Q: What does r²SCAN give for ordered AuIn0.25Ga0.75O2 (space group P63/mmc)?
A: The net spin moment is 0.00 μ_B/atom.

Task: estimate the HSE result for Mg1 O6 Pt1 Te1 (space group P42nm).
Answer: computed smallest direct band-gap energy E_g,dir 2.42 eV, ρ 7.60 g cm⁻³ and decomposition energy (negative if stable) 6 meV/atom

Task: estimate the r²SCAN result for C2 Hf2 Sn1 Ti1 (space group P63/mmc).
Answer: E_f -0.88 eV per atom

Q: What does r²SCAN+U give for C2 Mn1 O6 Sr1 (space group R-3)?
A: The bulk modulus is 86 GPa.

Task: estimate the r²SCAN result for BiCl3 (space group C2/m).
Answer: ρ 3.91 g cm⁻³ and cohesion energy 2.69 eV per atom
As measured, BiCl3 (Pna21) has a density of 4.75 g/cm³ (printed as specific gravity) and a cohesive energy of 951.2 kJ/mol (298 K, enthalpy of atomisation at 298.15 K).

Q: What does r²SCAN+rVV10 give for ordered Na0.25Li0.75Mg0.5Cd0.5Bi (space group P-42m)?
A: The E_f is -0.40 eV per atom.

Task: estimate the r²SCAN+rVV10 result for the Sb2 Te3 Zn4 (1 1 0) surface (space group P21212) (remark: may be polar).
Answer: surface energy σ 0.49 J/m^2

Q: What does r²SCAN give for HfTi2TaN4 (space group C2/m)?
A: The ρ is 10.32 g cm⁻³, the decomposition energy (negative if stable) is 56 meV/atom, the cohesion energy is 7.09 eV per atom and the total DOS at the Fermi energy is 0.46 per eV per atom.

Task: estimate the an index that was given by hand result for Al1 S8 Ta4 (space group F-43m) (gap: HSE06) (remark: with an index that was given by hand).
Answer: mask ΔBF between two pitches 5.2 nm, thickness giving an optical density (OD) of 3 at a wavelength of 193 nm 53 nm, Re(ñ) of the film at 193 nm 2.10 and 193 nm k value of the film 1.99

Task: estimate the GGA-PBEsol result for Au1 Ca3 N1 (space group Pm-3m).
Answer: average volume per atom 21.7 Å³ per atom
Measurements on it find a volume of 22.42 Å³/atom (diffraction).

Task: estimate the r²SCAN result for CrB (space group Cmcm).
Answer: maximum local magnetic moment 0.59 μB, magnetization 0.00 T, modulus of the electron spin polarization P(E_F) 0.00 % and E(lowest non-FM order) − E(FM) -7.7 meV per magnetic atom

Task: estimate the r²SCAN, static, by perturbation theory result for As1 Cu1 K1 Na1 Se4 (space group I-4).
Answer: powder-averaged static SHG coefficient 169.02 pm/V and largest zero-frequency second-harmonic coefficient d for co-polarized fields 230.92 pm/V

Q: What does Boltzmann equation in r²SCAN+U, with O's mass set to 51 give for vanadium monoxide (VO) (space group Pmmn) (temperature: 300, mass of: O, mass: 51.0)?
A: The average phonon linewidth-to-frequency ratio at 300 K from the r2SCAN+U Boltzmann transport equation with the mass of one element modified is 0.40 %, the relative coherence contribution to the lattice thermal conductivity at 300 K (BTE, r2SCAN+U, mass of one element modified) is 0.00 %, the 4ph share of the total scattering rate of heat-carrying phonons at 300 K (r2SCAN+U phonon BTE, mass substitution on one element) is 15.0 % and the mean free path Λ_50 at which the normalised cumulative κ_lat reaches 0.5 (r²SCAN+U BTE, one element's mass modified, T = 300 K) is 38.8 nm.

Task: estimate the r²SCAN+rVV10 result for SiP (space group P-6c2).
Answer: ρ 2.30 g cm⁻³, decomposition energy (negative if stable) 12 meV/atom and cohesion energy 4.34 eV per atom
In the lab, SiP (Cmc21) shows a density of 2.4 g/cm³ (powder).

Task: estimate the r²SCAN+U result for the (100) surface of α-MnSe (space group Fm-3m).
Answer: surface energy σ 0.38 J/m^2

Q: What does r²SCAN give for Ru2VO6 (space group P42/mnm)?
A: The computed band gap is 0.00 eV.

Q: What does r²SCAN give for Bi1 Co1 Th1 (space group F-43m)?
A: The bulk modulus is 107 GPa.

Task: estimate the r²SCAN0 result for Ca1 Lu2 O4 (space group Fd-3m).
Answer: net spin moment 0.00 μ_B/atom

Q: What does r²SCAN+U, with HSE06's ε∞ give for Co1 O8 Sn1 Ta2 (space group Cmmm)?
A: The static k value is 42.2.

Task: estimate the HSE result for Cs2 Ga1 Te4 Tl1 (space group C2).
Answer: computed band gap 1.69 eV

Task: estimate the HSE result for O6 Pb3 W1 (space group R3).
Answer: ε_∞ 5.39, lowest zone-center optical phonon frequency 61 1/cm and top of the phonon spectrum at Γ with the LO–TO correction applied 842 1/cm

Task: estimate the r²SCAN result for aluminum oxyfluoride (AlOF) (space group Pmn21).
Answer: net spin moment 0.00 μ_B/atom

Task: estimate the r²SCAN+rVV10 result for digallium pentatelluride (Ga2Te5) (space group I4/m) (temperature: 300).
Answer: r2SCAN BTE lattice thermal conductivity along c at 300 K 4.24 W/m-K

Task: estimate the r²SCAN result for L12 Cu3Au.
Answer: elastic shear modulus 53 GPa and Young's modulus E 142 GPa
Experiment gives Cu3Au (fcc, Fm-3m) a Young's modulus of 114.74 GPa (polycrystal).

Q: What does r²SCAN+rVV10 give for ScBr3 (space group R-3)?
A: The phononic thermal conductivity κ_ph parallel to the crystallographic a axis at 300 K from the BTE at the r2SCAN level is 2.35 W/m-K, the lattice thermal cond. κ_latt ∥ b (T = 300 K, r2SCAN, Boltzmann eq.) is 2.35 W/m-K, the r2SCAN BTE lattice thermal conductivity along c at 300 K is 0.69 W/m-K, the Λ_50 at 300 K (phonon BTE, r2SCAN) is 16.1 nm, the r2SCAN-BTE orientationally averaged lattice thermal conductivity at 300 K in the isotopically pure limit is 1.80 W/m-K and the fractional four-phonon contribution to the inverse lifetime of heat-carrying phonons at 300 K from Boltzmann transport theory at the r2SCAN level is 13.4 %.

Task: estimate the Meep, on r²SCAN result for Ru2 Sc1 Ta1 (space group Fm-3m).
Answer: WGP ER (λ = 365 nm) 46.9 dB and wire-grid transmission for the passed polarisation at 365 nm 61 %

Q: What does r²SCAN give for the Ga4 Hf1 Si1 Ta1 Zn1 (1 1 2) surface (space group Pmm2)?
A: The surface energy σ is 1.46 J/m^2.

Task: estimate the DD-r²SCANH with spin-orbit coupling result for Au1 O2 Y1 (space group R-3m).
Answer: smallest vertical gap relative to the band gap E_g, both from DD-r2SCANH 0.00 eV

Task: estimate the r²SCAN result for Dy1 Pb1 Zr1 (space group P4/nmm).
Answer: width of the photon-energy interval showing hyperbolic behaviour 0.00 eV, chroma √(a*² + b*²) 4, CIE 1976 lightness (L*) 76, colour coordinate a* -3, b* value 2 and minimum ħω_p over polarizations 1.45 eV

Task: estimate the r²SCAN+U result for the Fe2 Na1 O8 Rh3 (1 0 0) surface (space group P4332).
Answer: surface energy σ 1.44 J/m^2

Task: estimate the HSE result for chalcopyrite cadmium silicon arsenide.
Answer: computed band gap 1.43 eV
In experiments on it, the band gap is 1.6 eV (chalcopyrite, 298 K).

Q: What does rev-vdW-DF2 give for Bi1 Ca6 O6 (space group I4/mmm)?
A: The E_f is -2.85 eV per atom.